Crystal, Symmetry, experiment, Method, Result
P2PoRa2S5, P-1, -, HSE06 hybrid DFT, theoretical lowest direct bandgap 2.29 eV
InTaO4, C2/c, -, HSE06 hybrid DFT, theoretical lowest direct bandgap 4.67 eV
Ca2IrO6Pb, P2_1, -, HSE06 hybrid DFT, theoretical lowest direct bandgap 1.59 eV; ρ 7.18 g/cm³
monoclinic CsLiO4S, -, -, r²SCAN0, theoretical lowest direct bandgap 8.47 eV; ρ 3.50 g/cm³; energy relative to the most stable decomposition products -19 meV atom⁻¹
ThCr2Si2-type BaP2Zn2, -, -, HSEsol, theoretical lowest direct bandgap 0.78 eV; ρ 5.29 g/cm³; energy relative to the most stable decomposition products 26 meV atom⁻¹
AlCa3N3, C2/m, -, DFT (PBE), theoretical lowest direct bandgap 1.99 eV
monoclinic CuF2, -, -, HSE06 hybrid DFT, theoretical lowest direct bandgap 4.88 eV
LiTlCl2, I4/mcm, -, r²SCANh, theoretical lowest direct bandgap 2.76 eV; theoretical E_gap with SO coupling 2.52 eV; ρ 4.86 g/cm³; energy relative to the most stable decomposition products 32 meV atom⁻¹
N2NaO6Rb, P-6m2, -, HSE06 hybrid DFT, theoretical lowest direct bandgap 4.47 eV
MnMoO4, F-43m, -, r2SCAN meta-GGA, theoretical lowest direct bandgap 2.82 eV
CrI3, R-3, "CrI3 (R-3): optical gap 1.51 eV (film, 2 layers, 10 K, transmission absorption spectroscopy)", r²SCAN+rVV10, theoretical lowest direct bandgap 1.44 eV
BaPdRbS7, C2/m, -, HSE06 hybrid DFT, theoretical lowest direct bandgap 1.67 eV